## B12GeC2 in Cm, +1.2% uniaxial strain along [001]
PBEsol results
longest distance from Ge to its first shell of neighbours: 2.122 Å
mean transverse strain: -0.275 %

## ScCdInO4 in R3m
LDA results
formation energy: -2.39 eV per atom

## orthorhombic K₂MgO₂ in Immm, #71, constrained to the K₂PdO₂ lattice
PBEsol results
remark: without LO-TO splitting
highest zone-center phonon: 524 cm⁻¹

## hexagonal yttrium scandate in P6₃/mmc, #194, +1.6% [11̄00] uniaxial strain, lateral dimensions fixed
PBEsol results
computed smallest direct gap: 3.144 eV

## S₃Br, atomically thin sheet
PBE results
remark: doubtful: the gap is so narrow that the bands may be inverted
electron effective mass: 3.80 electron masses

## SiO2 in Cc, +2.4% shear strain between [100] and [010]
PBEsol results
remark: doubtful
hole mass (harmonic mean over directions): 3.008 m_e

## tetragonal Zn₂SeTe in P4̄m2, #115, -0.5% equibiaxial strain in (100)
PBEsol results
computed band gap: 0.90 eV
lab value: unstrained ZnSe0.5Te0.5 (alloy, F-43m): band gap 2.12 eV

## monoclinic HfVNb₂N₄ in P2/m, #10, +0.8% equibiaxial strain in (100)
LDA results
computed band gap: 0.00 eV

## monoclinic Pb₇Se₆Te in C2/m, #12
LDA results
shear modulus (Hill average): 33.41 GPa
Young's modulus (Hill average): 83.87 GPa
Poisson's ratio (Hill average): 0.255
longitudinal speed of sound in a polycrystal: 3.403 km/s
transverse speed of sound in a polycrystal: 1.952 km/s
elastic Debye temperature: 213.2 K

## monoclinic Al₆AsP₂Sb₃ in Cm, #8, ε_[001] = -1.6%, uniaxial
PBE+D3(BJ) results
computed band gap: 0.36 eV

## trigonal MgCoO₂ in P3m1, #156
PBE+U results
remark: not the ground state
magnetic moment: 0.75 μB per atom

## tetragonal CeRu₂Si₂ in I4/mmm, #139, ε_[100] = -1%, uniaxial
PET-OMat-S (machine-learned potential) results
volume: 17.1 Å³ per atom
lab value: unstrained CeRu2Si2 (I4/mmm): volume 17.15 Å³/atom (diffraction)

## AlB2-type TiB2 in P6/mmm
PET-OMat-S (machine-learned potential) results
volume: 8.6 Å³ per atom
lab value: volume 8.59 Å³/atom (diffraction)

## fluorite cadmium fluoride, -3.6% equibiaxial strain in (001)
MACE-MPA-0 (machine-learned potential) results
volume: 13.2 Å³ per atom
lab value: unstrained CdF2 (Fm-3m): volume 13.03 Å³/atom (diffraction)

## monoclinic zinc metasilicate in C2/m, #12, ε_[010] = +3%, uniaxial
PBE results
lattice constant a: 12.14 Å
lattice constant b: 2.941 Å
lattice constant c: 5.836 Å
density: 4.690 g/cm³
mean distance to the nearest neighbour: 1.774 Å
shortest distance from Zn to its first shell of neighbours: 1.929 Å
lab value: unstrained ZnSiO3 (amorphous): density 3.86 g/cm³ (glass)

## orthorhombic PdAuSn₈ in C222, #21, [001]–[100] shear strain: +2.25%
RPBE results
computed band gap: 0.00 eV

## HgZnCl4, sheet, +3% uniaxial strain in its plane, at right angles to a shortest lattice vector
r2SCAN+rVV10 results
ionization energy: 7.99 eV

## rhombohedral Mg₂SnSiO₆ in R3, #146
PBE results
formation energy: -2.34 eV per atom

## C49 titanium disilicide in Cmcm, #63, ε_[010] = -2%, uniaxial
PBE results
longest distance from Ti to its first shell of neighbours: 2.801 Å
mean transverse strain: 0.335 %

## orthorhombic SnGeC₁₄ in Amm2, #38
PBE results
density: 4.959 g/cm³
mean distance to the nearest neighbour: 1.640 Å
lattice constant a: 5.570 Å
lattice constant b: 5.568 Å
lattice constant c: 7.763 Å
mean distance from the C site to its 4 nearest neighbours: 1.677 Å

## hexagonal Hf₉V₄As in P6₃/mmc, #194
PBE results
largest spin moment on one atom: 0.000 μB

## monoclinic VPtS₂Se₂ in C2/m, #12
PBE+D3(BJ) results
formation energy: -0.52 eV per atom

## AlBNSb in P-6m2
PBE+D3(BJ) results
formation energy: 0.33 eV per atom

## orthorhombic Li₃FeO₃ in Pnma, #62
r2SCAN results
magnetic moment: 0.00 μB per atom

## KScO2 in R-3m
LDA results
remark: without LO-TO splitting
highest zone-center phonon: 540 cm⁻¹

## hexagonal InGaN₂ in P6̄m2, #187
r2SCAN results
density: 6.698 g/cm³
mean distance to the nearest neighbour: 2.062 Å
lattice constant a: 3.572 Å
lattice constant c: 4.770 Å
mean distance from the Ga site to its 5 nearest neighbours: 2.191 Å

## TaWSe₄, atomically thin sheet
PBE results
lattice constant a: 3.405 Å
lattice constant b: 5.903 Å
mean distance to the nearest neighbour: 2.568 Å
height between the outermost atoms: 3.393 Å

## Ti3VSi2Ge2 in Pmmm, at 12 GPa
PET-OMAD-S (machine-learned potential) results
remark: without LO-TO splitting
highest zone-center phonon: 394 cm⁻¹

## rhombohedral Li₂MnV₃O₈ in R3m, #160, constrained to the Li₂MnNb₃O₈ lattice
PBEsol results
mean distance to the nearest neighbour: 1.985 Å
mean distance from the V site to its 6 nearest neighbours: 1.990 Å

## monoclinic GeSi₂O₆ in C2, #5, [010]–[100] shear strain: +4.5%
PBEsol results
remark: without LO-TO splitting
highest zone-center phonon: 1091 cm⁻¹

## Sn2GeSiO8 in I-4
PBE+D3(BJ) results
electron effective mass: 0.20 electron masses

## hexagonal boron nitride in P6̄m2, #187, -0.8% equibiaxial strain in (0001)
GW (G0W0@PBE) results
computed band gap: 6.01 eV
lab value: unstrained BN (P-6m2): optical gap 6.04 eV (deep-UV cryogenic micro-photoluminescence of the exciton)